{"compound": "Fe2Co3Ga", "space_group": "P-3m1", "system": "+3% equibiaxial strain in (0001)", "method": "r²SCAN", "net spin moment [Bohr magnetons per atom]": 1.7}
{"compound": "GaAlPAs", "space_group": "Pmm2", "system": "1.5 GPa", "method": "GFN1-xTB (tight binding)", "mean atomic volume [Å³/atom]": 22}
{"compound": "TaNbPdS6", "space_group": "Cm", "method": "HSE", "remark": "doubtful: it includes the strain energy of another functional's geometry", "formation energy [eV atom⁻¹]": -1.0}
{"compound": "Al2SSe2", "space_group": "P-3m1", "method": "rev-vdW-DF2", "hole effective mass (harmonic mean over directions) [m0]": 0.367}
{"compound": "Mo5Ni4", "space_group": "I4/mmm", "system": "under uniaxial strain of +1% in the [110] direction", "method": "r²SCAN", "DOS within ~0.2 eV of E_F [states/eV per atom]": 0.893, "strain energy per atom [meV atom⁻¹]": 0.677, "axial stress under uniaxial loading (tensile positive) [GPa]": 1.474}
{"compound": "V5Pt", "space_group": "C2/m", "method": "r²SCAN", "remark": "without LO-TO splitting", "top zone-centre optical mode [cm^-1]": 347}
{"compound": "CAuClSe", "space_group": "Cmcm", "system": "-0.5% equibiaxial strain in (010)", "method": "r2SCAN+rVV10", "CBM effective mass [m0]": 0.83}
{"compound": "rhombohedral double perovskite Ba2BiTaO6", "system": "6 GPa", "method": "r²SCAN", "unit cell dimension a [Å]": 6.031, "unit cell dimension c [Å]": 14.46, "crystal density [g/cc]": 8.318, "average nearest-neighbor distance ⟨d_NN⟩ [Å]": 2.153}
{"compound": "CuSnSb2", "space_group": "I-42d", "system": "+0.75% biaxial strain in the (001) plane", "method": "r²SCAN", "mean atomic volume [Å³/atom]": 30}
{"compound": "LiAgB2S4", "space_group": "I-4", "method": "PET-MAD-S 1.6 (machine-learned potential)", "remark": "without LO-TO splitting", "top zone-centre optical mode [cm^-1]": 656}
{"compound": "TaMo3", "space_group": "Immm", "method": "r²SCAN", "DOS within ~0.2 eV of E_F [states/eV per atom]": 0.429}
{"compound": "Nb2BiO6", "space_group": "C2/m", "method": "MACE-MPA-0 (machine-learned potential)", "Voigt–Reuss–Hill shear modulus [GPa]": 35.77, "VRH Young's modulus [GPa]": 95.05, "Voigt-Reuss-Hill Poisson ratio ν_VRH": 0.329, "polycrystalline P-wave velocity [km/s]": 4.770, "speed of sound (shear waves, polycrystal) [km/s]": 2.409, "Debye temperature from elastic constants [K]": 328.3}
{"compound": "Ca2PtRhSi2", "space_group": "P2_1/m", "system": "+1.5% biaxial (001) strain at constant perpendicular cell length", "method": "r2SCAN-L", "DOS within ~0.4 eV of E_F [states/eV per atom]": 0.599}
{"compound": "LaRh2O6", "space_group": "P-31m", "system": "+2.4% equibiaxial strain in (10-10)", "method": "WC", "net spin moment [Bohr magnetons per atom]": 0.3}
{"compound": "Sn3GeSi10", "space_group": "R3m", "method": "r²SCAN", "formation energy [eV atom⁻¹]": 0.1}
{"compound": "Ga3AlN4", "space_group": "P3m1", "system": "under uniaxial strain of +0.8% in the [0001] direction", "method": "r²SCAN", "mean atomic volume [Å³/atom]": 11}
{"compound": "L10 NiPt", "space_group": "P4/mmm", "system": "+3% shear strain between [001] and [100]", "method": "PBEsol+DMFT", "maximum long-time d-shell magnetic moment in the paramagnetic phase [μ_B]": 0.328, "largest instantaneous d-electron local moment [μ_B]": 1.065, "effective mass enhancement": 1.647}
{"compound": "In2AlAs2Sb", "space_group": "P-3m1", "system": "-1% equibiaxial strain in (0001)", "method": "HSE", "DOS within ~0.2 eV of E_F [states/eV per atom]": 0.357}
{"compound": "CrCoPd6", "space_group": "P4/mmm", "method": "GGA-PBEsol", "remark": "not the ground state", "net spin moment [Bohr magnetons per atom]": 0.7}
{"compound": "Mg2Cu5O7", "space_group": "Imm2", "method": "r²SCAN", "DOS within ~0.4 eV of E_F [states/eV per atom]": 0.560, "near-E_F spin polarization [%]": -71.97, "largest local spin magnetic moment μ_spin [μ_B]": 0.626}
{"compound": "RuCo4Cu4", "space_group": "I4/mmm", "method": "r²SCAN", "formation energy [eV atom⁻¹]": 0.2}
{"compound": "MnFe2Si", "space_group": "P4/mmm", "system": "uud state", "method": "TASK", "net spin moment [Bohr magnetons per atom]": 0.3, "experimental value": "MnFe2Si (Fm-3m): saturation moment per atom = 0.65 μB (magnetization)"}
{"compound": "Mg4NiPd2Ag", "space_group": "R-3m", "method": "PET-OMat-S (machine-learned potential)", "Voigt–Reuss–Hill shear modulus [GPa]": 20.52, "VRH Young's modulus [GPa]": 56.90, "C11 [GPa]": 138.5, "C12 [GPa]": 64.75, "C13 [GPa]": 48.37, "C33 [GPa]": 150.6}
{"compound": "TlPbI3 (thallium lead iodide)", "space_group": "Cmcm", "system": "+3.6% biaxial (001) strain at constant perpendicular cell length", "method": "r²SCAN", "strain energy per atom [meV atom⁻¹]": 12.19, "mean in-plane stress (negative in compression) [GPa]": 1.175}
{"compound": "InNF", "space_group": "C2/m", "method": "r2SCAN+rVV10", "mean atomic volume [Å³/atom]": 20}
{"compound": "Sn4C5", "space_group": "C2/m", "method": "GGA-PBEsol", "formation energy [eV atom⁻¹]": 1.6}
{"compound": "Co6BSn2", "space_group": "P-62m", "method": "GGA-PBEsol", "crystal density [g/cc]": 9.210, "average nearest-neighbor distance ⟨d_NN⟩ [Å]": 2.259, "unit cell dimension a [Å]": 6.611, "unit cell dimension c [Å]": 2.866, "Sn-site bond length averaged over the 11 nearest neighbours [Å]": 2.653}
{"compound": "Mn2SnGe", "space_group": "I4mm", "system": "+1% equibiaxial strain in (001)", "method": "r²SCAN", "(001) out-of-plane strain [%]": -0.705}
{"compound": "corundum-type indium oxide", "space_group": "R-3c", "system": "-4.5% strain along [1-100], no Poisson relaxation", "method": "GGA-PBEsol", "CBM effective mass [m0]": 0.17, "experimental value": "unstrained In2O3 (cubic, Ia-3): electron mass = 0.3 m_e"}
{"compound": "AgCuIn2Te4", "space_group": "I-4", "method": "HSE", "calculated direct band gap [eV]": 0.925}
{"compound": "YSn2", "space_group": "P6/mmm", "method": "RPA@r2SCAN", "formation energy [eV atom⁻¹]": -0.4, "experimental value": "YSn2 (Cmcm): formation enthalpy = -194.5 kJ/mol (direct isoperibol calorimetry)"}
{"compound": "C8H18N4O6", "space_group": "P2_1/c", "system": "0.5 GPa", "method": "DFT-LDA", "calculated direct band gap [eV]": 3.499}